First-principles data

crystal & symmetry & system & functional & mean atomic volume [Å3/atom] & experiment \\
\hline
Mg₃In₂Sn₃ & Immm, orthorhombic & - & PET-OMAD-S (machine-learned potential) & 23.7 & - \\
cesium hexafluorobromate(V) & R3̄m, rhombohedral & - & PBEsol & 18.5 & CsBrF6 (R-3): volume = 17.48 Å³/atom (diffraction) \\
Au₃AgSn₃ & Cm, monoclinic & -1% biaxial strain in the (100) plane & PBEsol & 21.4 & - \\
LaLuNi4Ga2 & P-6m2 & - & mBEEF & 16.6 & - \\